Simulation summary

compound	space group	system	functional	remark	result	lab value
hexagonal Ag1 Cu6 Si1	P6̄m2	-	DFT-PBEsol	-	volume 12 Å^3/atom	-
Sc2SiGe	Amm2	+3.38% shear strain between [010] and [001]	PET-OMAD-S (machine-learned potential)	-	total energy per atom referenced to zero strain 3.441 meV atom⁻¹; tangential stress 1.800 GPa	-
monoclinic Ca1 Li2 Te4 Th1	P2/m	-	DFT-PBEsol	-	volume 29 Å^3/atom	-
hexagonal Al6 Co1 Si2	P6̄2m	-	SevenNet-0 (machine-learned potential)	-	polycrystalline shear modulus in the Voigt-Reuss-Hill approximation 12.02 GPa; isotropic Young's modulus in the Voigt–Reuss–Hill (VRH) scheme 34.39 GPa; elastic constant C11 129.2 GPa; elastic constant C12 92.01 GPa; elastic constant C13 64.86 GPa; elastic constant C33 82.41 GPa	-
trigonal Al2 Ca1 Ge2	P3̄m1	-	SevenNet-0 (machine-learned potential)	without LO-TO splitting	ω_max(Γ) 255 1/cm	-
cubic H	Pa3̄	under an applied pressure of 2 GPa	PBEsol+D3	-	lowest optical phonon frequency at Γ (imaginary shown as negative) 153.9 1/cm	-
NaVCl6	R-3	-	DFT-r2SCAN	doubtful	one-third of the trace of the high-frequency dielectric tensor 4.418; directionally averaged long-wavelength refractive index 2.102	-
orthorhombic Ba1 O6 Pb1 Zr2	Imm2	-	rSCAN	doubtful: it includes the strain energy of another functional's geometry	E_form -3.2 eV per atom	-
low-pressure Mg₃BN₃	-	uniaxially strained by +3% along [11̄00]	DFT-HSE06	-	calculated min. direct gap 2.279 eV	-
ZnWO4	I41/a	-	r²SCAN+rVV10	without LO-TO splitting	ω_max(Γ) 897 1/cm	ZnWO4 (P2/c): highest zone-centre phonon 906.9 cm⁻¹ (Raman scattering)
AlGeO3	P-31m	at 2.5 GPa	DFT-PBEsol	-	volume 12 Å^3/atom	-
trigonal Cd1 S5 Se3 Zn7	P3m1	-	PET-OMat-S+D3(BJ) (machine-learned potential)	without LO-TO splitting	ω_max(Γ) 334 1/cm	-
rhombohedral Ga3 In2 P4 Sb1	R3m	(0001)-plane biaxial strain: +1.6%, cell clamped out of plane	DFT-PBEsol	without LO-TO splitting	ω_max(Γ) 349 1/cm	-
hexagonal Sn1 Zr2	P6₃/mmc	-	HISS	-	volume 22 Å^3/atom	-
MgCdZn2Se4	I-42m	-	DFT-r2SCAN	-	density 4.835 g/cm³; mean nearest-neighbor separation 2.504 Å; lattice parameter along the a axis 5.823 Å; unit-cell parameter c 11.82 Å; average distance from Se to its 4 nearest neighbors 2.536 Å	-
cubic Fe1 Ge1 Ni2	Fm3̄m	-	MACE-MPA-0 (machine-learned potential)	-	volume 12 Å^3/atom	-